Calculated properties

Within r2SCAN meta-GGA, NbZrAs (space group I4/mmm) (+1.6% isotropic strain within the (001) plane) is found to have a density of states within about 0.2 eV of the Fermi energy of 0.492 states/eV per atom, a ΔE vs. the undeformed cell of 8.777 meV per atom and an average in-plane stress (tensile positive) of 4.584 GPa.
Within HSE06 hybrid DFT, Cu₃CaB₂ (space group P6/mmm) is found to have a density of states within about 0.2 eV of the Fermi energy of 0.461 states/eV per atom.
Within OFR2, In₂Ti₂N (space group R3̄m) is found to have an average volume per atom of 16 Å³/atom.
Hf8Pd (space group I4/mmm) was studied in r2SCAN meta-GGA, where its computed energy gap equals 0.0 eV.
ordered BeSe₀.₄Te₀.₆ (space group I4̄m2) (at a pressure of 3 GPa) was studied in r2SCAN meta-GGA, where its average volume per atom equals 20 Å³/atom.
Within r²SCANh, ordered In₀.₅Ga₀.₅N (space group R3̄m) (-0.8% isotropic strain within the (101̄0) plane) is found to have a computed energy gap of 1.8 eV. As measured, In0.5Ga0.5N (alloy, wurtzite, P63mc) has a band gap of 1.75 eV (film, 295 K, optical absorption).
PtSnS₂Te₂ (space group P2/m) was studied in r²SCAN+D3(BJ), where its shortest Te–neighbor distance in the first coordination shell equals 2.686 Å and its longest Te bond length in the first coordination shell equals 2.854 Å.
Within MACE-MPA-0 (machine-learned potential), CuAuNa₂Te₂ (space group P6̄m2) is found to have a formation energy per atom of -0.5 eV/atom.
CoZr₅ (space group P4/mmm) was studied in EAM (force field), where its lowest zone-center optical phonon frequency (negative if imaginary) equals 76.75 1/cm.
Ga₂Rh₃Y (space group P6/mmm) was studied in PET-OMAD-S (machine-learned potential), where its c44 equals 77.70 GPa, its Poisson's ratio (Voigt–Reuss–Hill average) equals 0.292, its speed of sound (longitudinal, polycrystalline) equals 5.340 km/s, its aggregate shear-wave velocity VS equals 2.893 km/s and its Debye temperature from elastic constants equals 377.7 K.
Within HSE06 hybrid DFT, ScGe₂SbTe₅ (space group Cm) (remark: doubtful) is found to have a computed lowest direct bandgap of 0.796 eV.
Ru5Ge (space group P-3m1) (on the lattice of Fe5Ge) was studied in r2SCAN meta-GGA, where its ⟨dNN⟩ equals 2.440 Å and its mean first-shell distance at the Ru site equals 2.591 Å.
Zn5SeTe4 (space group Imm2) was studied in Stillinger-Weber (force field), where its bulk elastic modulus equals 61 GPa.
Within GW (G₀W₀@r²SCAN), ordered In₀.₅Al₀.₅N (space group P3m1) (-1% isotropic strain within the (112̄0) plane) is found to have a computed lowest direct bandgap of 2.233 eV. In the lab, In0.5Al0.5N (alloy, wurtzite, P63mc) shows an optical gap of 2.56 eV (film, sputtered on sapphire, degenerate n-type 10^20-10^21 cm-3, Burstein-Moss shifted).
Within rev-vdW-DF2, GaInSb (space group P6₃/mmc) (remark: doubtful: the cell and its end members may not have kept one structure) is found to have an alloy formation enthalpy from the P63/mmc parent compounds In₂Sb and Ga₂Sb of 6.403 meV per atom.
CuAu₂Pt₃ (space group P3̄m1) (-1.5% [11̄00] uniaxial strain) was studied in SevenNet-l3i5 (machine-learned potential), where its ΔE vs. the undeformed cell equals 1.739 meV per atom and its σ_uniaxial (tensile > 0) equals -2.342 GPa.
Within WC, CuAg₂SbTe₄ (space group I4̄2m) is found to have a computed energy gap of 0.0 eV.
Sn₅InNi₂Sr₂ (space group Amm2) was studied in r2SCAN meta-GGA, where its formation energy per atom equals -0.4 eV/atom.
Within HSE06+BSE, AlSiO₃ (space group P3̄1m) (at the lattice parameters of InSiO₃) is found to have a n at 589 nm including e–h interaction of 1.861.
Within rSCAN, AgTi₂ (space group I4/mmm) (-2% [100] uniaxial strain) is found to have a density of states within about 0.2 eV of the Fermi energy of 0.705 states/eV per atom, an average electron speed at the Fermi level of 3.332 10⁵ m/s, a ΔE vs. the undeformed cell of 2.567 meV per atom and a σ_uniaxial (tensile > 0) of -2.204 GPa.
Within PBE0+SOC, CaB2HfO6 (space group R-3c) (-3.6% biaxial strain in the (0001) plane) is found to have a computed lowest direct bandgap of 7.654 eV.
InGaSb2 (space group R3m) was studied in SevenNet-l3i5 (machine-learned potential) (remark: without LO-TO splitting), where its top zone-centre optical mode equals 174 1/cm.
CsScS2 (space group P-3m1) was studied in DFT (PBEsol), where its hole conductivity effective mass (directional harmonic mean) equals 0.477 mₑ, its Voigt–Reuss–Hill shear modulus equals 28.66 GPa, its E_VRH equals 72.22 GPa, its c11 equals 88.88 GPa and its c12 equals 28.77 GPa.
Within HSE06 hybrid DFT, Zn₂AuMg (space group P4/mmm) (remark: without LO-TO splitting) is found to have a top zone-centre optical mode of 260 1/cm.
ordered Sn₀.₂₅Si₀.₂₅Ge₀.₅ (space group R3m) (-3% isotropic strain within the (0001) plane) was studied in SevenNet-l3i5 (machine-learned potential), where its average volume per atom equals 24 Å³/atom.
NbTlO₃ (space group P4mm) was studied in r2SCAN meta-GGA, where its computed lowest direct bandgap equals 3.030 eV.
Within WC, GaAuTi (space group F4̄3m) is found to have a lowest zone-center optical phonon frequency (negative if imaginary) of 181.9 1/cm.
GaInCdSe₂Te₂ (space group C2) (-2.4% [001] uniaxial strain) was studied in DSH, where its computed lowest direct bandgap equals 2.031 eV.
MnZrO3 (space group R-3) was studied in DD-RSH-CAM, where its computed energy gap equals 6.0 eV.
Within HSE06 hybrid DFT, Ti₃O (space group R3̄c) (at the lattice parameters of Zr₃O) is found to have a computed energy gap of 0.0 eV.
Within r2SCAN meta-GGA, Zn₃RuFe₂ (space group P4/mmm) is found to have an average volume per atom of 13 Å³/atom.
ordered Sc₀.₆In₀.₄N (space group Immm) was studied in DFT (PBEsol), where its formation energy per atom equals -1.2 eV/atom.